First-principles data

Calculations on CuRbTe (P4/nmm) with r2SCAN+D3(BJ) yield a volume per atom of 28.5 Å³ per atom.

Calculations on W with PET-OMat-S (machine-learned potential) yield a Hill-averaged shear modulus G_H of 141.7 GPa, a Young's modulus E in the Hill approximation of 366.2 GPa, an elastic modulus C11 of 490.4 GPa, an elastic modulus C12 of 194.3 GPa, an elastic modulus C44 of 137.7 GPa and a Poisson's ratio (Voigt–Reuss–Hill average) of 0.292. When it is measured, the shear modulus is 161 GPa (bcc), the Young's modulus is 411 GPa (bcc), the C11 is 501 GPa (bcc, single crystal, 298 K), the C12 is 198 GPa (cubic, single crystal, 293 K), the C44 is 151.5 GPa (single crystal) and the Poisson's ratio is 0.28 (wire).

Calculations on TiWAl2Co2 (P-4m2) with PET-OMat-S (machine-learned potential) yield a volume per atom of 13.5 Å³ per atom.

Calculations on Cu4NBr (P-43m) with PBEsol (remark: doubtful: the cell is unstable against strain in DFT) yield an elastic modulus C11 of 69.18 GPa, an elastic modulus C12 of 76.74 GPa and an elastic modulus C44 of -2.14 GPa.

Calculations on SnGeSe2 (R-3m) with PBEsol yield a min. optical phonon freq. at Γ (imag. as negative) of -41.98 1/cm.

Calculations on InAl5As6 (Pmm2) with SevenNet-0 (machine-learned potential) yield a Hill-averaged shear modulus G_H of 29.46 GPa, a Young's modulus E in the Hill approximation of 76.28 GPa, a Poisson's ratio (Voigt–Reuss–Hill average) of 0.295, a Vickers hardness H_V from an empirical formula of 4.448 GPa, a longitudinal acoustic velocity (polycrystalline average) of 5.053 km s⁻¹ and a transverse wave speed c_T in a polycrystalline solid of 2.726 km s⁻¹.

Calculations on Ti2Li3SbO6 (C2/m) with PBE yield an E_f of -2.07 eV per atom.

Calculations on Al5PtCo (Cm) with MACE-MPA-0 (machine-learned potential) yield a bulk modulus B of 118 GPa.

With PET-MAD-S 1.6+D3(BJ) (machine-learned potential), we obtain for Zn3Be2S4Se (R3m) an elastic modulus C44 of 36.21 GPa, a Poisson's ratio (Voigt–Reuss–Hill average) of 0.281, a longitudinal acoustic velocity (polycrystalline average) of 5.867 km s⁻¹, a transverse wave speed c_T in a polycrystalline solid of 3.235 km s⁻¹ and a θ_D^el of 411.1 K.

Calculations on ZrSi7C8 (P3m1) with GFN1-xTB (tight binding) yield a directionally averaged hole effective mass (harmonic mean) of 1.264 m_0.

With SCAN, we obtain for La3FeAl2O9 (P4/mmm) an electronic DOS in a window of about ±0.4 eV centered on the Fermi energy of 0.164 states/eV per atom and a spin polarisation near the Fermi level of -54.12 %.

With PBE+D3(BJ), we obtain for Nb2W2SSe7 (Pm) (-2% biaxial strain in the (001) plane) a lattice parameter a of 5.662 angstrom, a b-axis length of 3.272 angstrom, a cell parameter along the c axis of 12.62 angstrom, a density of 8.083 g/cm³, a ⟨d_NN⟩ of 2.504 angstrom and a shortest bond length from Se to its first coordination sphere of 2.525 angstrom.

Calculations on beta-Er2Si2O7 with r2SCAN yield a maximum site-projected spin moment of 2.927 μ_B. Experiment gives it an ordered moment of 6.61 μB (C-type thortveitite, monoclinic, for Er, 0.32 K, neutron powder diffraction).

With PBEsol, we obtain for Ta2CoO6 (C2/m) (biaxial ε_∥ = -2.4%, (001) plane) a volume per atom of 11.7 Å³ per atom. Experimentally, unstrained Ta2CoO6 (P42/mnm) has a volume of 11.43 Å³/atom (diffraction).

With PBEsol, we obtain for NbTaP2 (P4/mmm) a volume per atom of 15.8 Å³ per atom.

Calculations on AlGeSiO6 (P2) (biaxial ε_∥ = +0.8%, (001) plane) with PBEsol yield a theoretical bandgap energy of 0.00 eV.